Calculated properties

1. tetragonal Fe₂CoAlC (P4/mmm): PBEsol+DMFT maximum PM-phase persistent d-shell moment 0.639 μ_B, max. instantaneous d moment 1.817 μ_B, quasiparticle mass renormalisation 1.882
2. hexagonal Co₃Si (P6₃/mmc), +2% uniaxial strain along [0001]: AM05 DOS within ~0.2 eV of EF 1.174 states/eV per atom
3. trigonal CaYLi₂Pb₂ (P-3m1): HSE12s computed energy band gap 0.0 eV
4. C6H8Cl2N2Ni (P2/c): r2SCAN+rVV10 length of lattice vector a 6.807 Å, b lattice parameter 10.19 Å, unit-cell parameter c 6.636 Å, mass density 1.939 g/cc, mean distance to the closest neighbouring atom 1.256 Å, conventional-cell β 117.8 °
5. tetragonal Fe₇InN₂ (P4/mmm): SCAN computed energy band gap 0.0 eV
6. rhombohedral Co₅PdNi₂ (R3m), at 10 GPa: SOGGA DOS within ~0.2 eV of EF 1.165 states/eV per atom, degree of spin polarisation around EF -71.89 %, maximum local spin moment 1.702 μ_B
7. rhombohedral tantalum disulfide (R-3m), -1% uniaxial strain along [0001]: rev-vdW-DF2 V/N 19 Å^3/atom [measured: unstrained TaS2 (Fmm2): volume 35.06 Å³/atom (diffraction)]
8. tetragonal Pt₈Ag (I4/mmm): GGA-PBEsol V/N 15 Å^3/atom
9. rhombohedral Au₂AlGaO₄ (R-3m): DFT-LDA (remark: doubtful: the gap is so narrow that the bands may be inverted) hole effective mass (harmonic mean over directions) 0.342 m₀
10. tetragonal ordered In₀.₈Ga₀.₂Sb (I-4): r2SCAN+SOC V/N 34 Å^3/atom
11. monoclinic Ba₂Ag₂TiSe₄S (Cm): PBEsol+DMFT maximum PM-phase persistent d-shell moment 0.093 μ_B, max. instantaneous d moment 1.451 μ_B, quasiparticle mass renormalisation 1.112
12. C2I4O2Pt2 (C2/c), +0.8% biaxial strain in the (010) plane: rVV10 V/N 28 Å^3/atom
13. trigonal Hg₅ZnS₃Se₃ (P3m1): PET-OMat-S (machine-learned potential) C44 14.86 GPa, Voigt-Reuss-Hill Poisson ratio ν_VRH 0.343, longitudinal wave velocity of the polycrystalline aggregate 3.140 km/s, transverse acoustic velocity vT in polycrystalline form 1.537 km/s, ΘD (elastic) 170.0 K
14. rhombohedral Y₅N (R-3m): PET-OMAD-S (machine-learned potential) bulk modulus B 49 GPa
15. tetragonal Co₂Pd₂SbAs (P4mm): SevenNet-l3i5 (machine-learned potential) ΔEf -0.3 eV per atom
16. orthorhombic In₂Al₃As₃Sb₂ (Imm2), +1.5% biaxial strain in the (001) plane, other dimensions held: HSE computed energy band gap 0.9 eV